DFT results

Mn2SSe (C2/m) by LDA => maximum spin magnetic moment on a single atom 3.856 μ_B, orientationally averaged effective hole mass (harmonic average) 0.214 mₑ
VOCl (Pmmn), +1.5% biaxial strain in the (001) plane by rVV10 => maximum spin magnetic moment on a single atom 1.510 μ_B, total energy per atom referenced to zero strain 4.191 meV/atom, half-trace of the in-plane stress tensor (compression negative) 2.610 GPa [lab value: unstrained VOCl (Pmmn): ordered moment 1.3 μB (for V, 2 K, neutron powder diffraction)]
FeBi2YO6 (No. 146), on the lattice of LaBi2FeO6 by PBE => maximum spin magnetic moment on a single atom 3.953 μ_B
Fe4CaSr3O8 (No. 47) by PBE+U => maximum spin magnetic moment on a single atom 3.700 μ_B
Bi12Mn4La (No. 204) by PBE => maximum spin magnetic moment on a single atom 3.290 μ_B
Ru2BaSrO6 (No. 225) by PBE (remark: doubtful) => maximum spin magnetic moment on a single atom 1.196 μ_B
MnCo6O8 (No. 166) by r²SCAN => maximum spin magnetic moment on a single atom 2.940 μ_B
MnNa2C2O6 (No. 14) by PBE+U => maximum spin magnetic moment on a single atom 4.630 μ_B
Pt2Co3Fe5 (No. 123) by LDA => maximum spin magnetic moment on a single atom 2.582 μ_B
thortveitite-type cadmium pyrovanadate by r²SCAN => maximum spin magnetic moment on a single atom 0.000 μ_B
Ni3MgO4 (No. 166), at 1.5 GPa by PBE => maximum spin magnetic moment on a single atom 1.351 μ_B
V2BiKO7 (No. 26) by PBE+U => maximum spin magnetic moment on a single atom 0.000 μ_B
MnRb2S2 (No. 72), on the lattice of Rb2MnSe2 by rVV10 => maximum spin magnetic moment on a single atom 4.205 μ_B
ZrMnO3 (No. 148), -1.6% uniaxial strain along [1-100] by PBE => maximum spin magnetic moment on a single atom 4.392 μ_B
Ni4YP2 (No. 136) by PBE => maximum spin magnetic moment on a single atom 0.000 μ_B
Ge2VSbTe5 (No. 156) by HSEsol => maximum spin magnetic moment on a single atom 2.118 μ_B
PtFe6Ge2O9 (I-42m) by PBE+U => maximum spin magnetic moment on a single atom 3.740 μ_B
CaCoSi2O6 (C2/c), -2% uniaxial strain along [010] by PBEsol+U => maximum spin magnetic moment on a single atom 2.652 μ_B [lab value: CaCoSi2O6 (C2/c): ordered moment 3.3 μB (for Co, give or take 0.15, by neutron diffraction, on a powder)]
VZr2HfSe8 (No. 38) by PBEsol => maximum spin magnetic moment on a single atom 1.136 μ_B
VHf2SiO8 (No. 115), at 1.5 GPa by r²SCAN => maximum spin magnetic moment on a single atom 1.079 μ_B
RbCdNiF6 (Imma) by PBE+U => maximum spin magnetic moment on a single atom 1.050 μ_B
Ca2Ni9O13 (C2/m) by r²SCAN => maximum spin magnetic moment on a single atom 1.580 μ_B
rutile nickel fluoride (No. 136), +0.8% biaxial strain in the (001) plane by PBE+U => maximum spin magnetic moment on a single atom 1.769 μ_B [lab value: unstrained NiF2 (tetragonal, P42/mnm): ordered moment 2 μB (for Ni, 23 K)]
HfSnVSe6 (No. 156) by HSE06 => maximum spin magnetic moment on a single atom 1.458 μ_B